Computed values

| compound | symmetry | system | theory | calculated band-gap energy [eV] | experimental value |
|---|---|---|---|---|---|
| NZr2 | I4_1/amd | - | vdW-DF | 0.00 | - |
| (11-20)-oriented CrKSeTe surface | R3m | thickness t = 7.9 Å | GW (G₀W₀@r²SCAN) | 1.41 | - |
| (110)-oriented SScSe surface | C2/m | thickness t = 14.5 Å | vdW-DF3-opt2 | 0.68 | - |
| (110)-oriented MgO4Zn3 surface | Cmcm | thickness t = 11.0 Å | HSE12s | 3.56 | Mg0.25Zn0.75O (alloy, wurtzite, P63mc): band gap 3.8 eV (film, 300 K, optical absorption) |
| CoPd3 | I4/mmm | - | hybrid DFT (HSE06) | 0.00 | - |
| (11-20)-oriented Al4PtRu3 surface | R-3m | thickness t = 6.3 Å | DFT-PBEsol | 0.00 | - |
| (010)-oriented AuGaZr surface | Pnma | thickness t = 8.0 Å | HISS | 0.00 | - |
| (001)-oriented O4Sr2Tc surface | I4/mmm | thickness t = 19.2 Å | DFT-PBEsol | 0.00 | - |
| (110)-oriented Ga2Ni5Pt2 surface | C2/m | thickness t = 10.1 Å | DFT (r2SCAN) | 0.00 | - |
| Ir3Mo | P6_3/mmc | - | DFT (r2SCAN) | 0.00 | - |
| (11-20)-oriented Cd2HgO3 surface | R-3m | thickness t = 6.8 Å | HISS+SOC | 2.59 | - |
| Ag6Au3In2 | C2/m | - | hybrid DFT (HSE06) | 0.00 | - |
| (100)-oriented In3Rh7 surface | C2/m | thickness t = 13.7 Å | hybrid DFT (HSE06) | 0.00 | - |
| AgScTe2 | P-42_1m | - | DFT (r2SCAN) | 0.58 | - |
| (10-10)-oriented Al3PdTa2 surface | P6_3/mmc | thickness t = 4.5 Å | hybrid DFT (HSE06) | 0.00 | - |
| RhCu5Al6 | Cmmm | - | GAM | 0.00 | - |